How well do first-principles methods describe Tl2Cr3O12 (Pbcn)?

Volume. Calculations give 14.6 Å³/atom with r2SCAN and 14.61 Å³/atom with r2SCAN+U. Experiment gives 14.35 Å³/atom (293 K, diffraction).